First-principles data

Q: What does r²SCAN give for chalcopyrite MgSiAs2 (I-42d)?
A: The average volume per atom is 23.4 Å³/atom.

Q: What does r²SCAN give for PdNiMn6N2 (P4/mmm)?
A: The average volume per atom is 12.1 Å³/atom.

Q: What does r²SCAN give for Tl2Sr(CO3)2 (R-3m)?
A: The average volume per atom is 16.0 Å³/atom.

Q: What does r²SCAN give for Th2C (R-3m) (nonmagnetic calculation)?
A: The average volume per atom is 24.9 Å³/atom.

Q: What does r²SCAN give for SnOs (P213)?
A: The average volume per atom is 17.4 Å³/atom.

Q: What does GGA-PBEsol give for ScZr2N (Cmmm)?
A: The average volume per atom is 17.7 Å³/atom.

Q: What does r²SCAN give for rock-salt strontia?
A: The average volume per atom is 17.2 Å³/atom.
Measurements on it find a volume of 17.18 Å³/atom (diffraction).

Q: What does r²SCAN give for ordered Sr0.2Ca0.8O (R-3m)?
A: The average volume per atom is 14.4 Å³/atom.

Task: estimate the r²SCAN result for GaSiO3 (C2/c) (nonmagnetic calculation).
Answer: average volume per atom 11.2 Å³/atom

Task: estimate the r2SCAN+rVV10 result for AlNi2Ca (P63/mmc).
Answer: average volume per atom 17.7 Å³/atom

Q: What does r2SCAN+rVV10 give for wurtzite aluminum nitride?
A: The average volume per atom is 10.4 Å³/atom.
Measurements on it find a volume of 10.43 Å³/atom (diffraction).

Task: estimate the r²SCAN result for β-lithium metatitanate.
Answer: average volume per atom 8.8 Å³/atom
Measurements on it find a volume of 8.86 Å³/atom (diffraction).

Q: What does r²SCAN give for Ga3Sc9O2 (P-3m1)?
A: The average volume per atom is 17.8 Å³/atom.

Q: What does r²SCAN give for ordered Na0.8Li0.2H (Immm)?
A: The average volume per atom is 12.7 Å³/atom.

Q: What does r2SCAN+U give for Mn ferrite (MnFe2O4) (Imma)?
A: The average volume per atom is 11.0 Å³/atom.
Experiment gives MnFe2O4 (Fd-3m) a volume of 10.96 Å³/atom (diffraction).

Task: estimate the r2SCAN+U result for SrV2O6 (Pnma).
Answer: average volume per atom 12.5 Å³/atom
In experiments on it, the volume is 12.49 Å³/atom (diffraction).

Task: estimate the r²SCAN result for Pt3LaSi (P4mm).
Answer: average volume per atom 18.7 Å³/atom

Task: estimate the r²SCAN result for VNiO4 (C2/c).
Answer: average volume per atom 11.0 Å³/atom

Q: What does r²SCAN give for orthorhombic perovskite strontium zirconium oxide (Pnma)?
A: The average volume per atom is 13.9 Å³/atom.
Measurements on it find a volume of 13.79 Å³/atom (diffraction).

Q: What does LAK give for Sr3Li4P4 (Immm)?
A: The average volume per atom is 20.2 Å³/atom.

Q: What does r²SCAN give for Sr2HfRuO6 (P21/c)?
A: The average volume per atom is 12.9 Å³/atom.

Q: What does r2SCAN+rVV10 give for BaSc2Se4O12 (P-1)?
A: The average volume per atom is 15.4 Å³/atom.

Task: estimate the r²SCAN result for CuCo2Ge2 (P-6m2).
Answer: average volume per atom 13.2 Å³/atom

Q: What does r²SCAN give for Fe3MnZr2 (P63/mmc)?
A: The average volume per atom is 15.3 Å³/atom.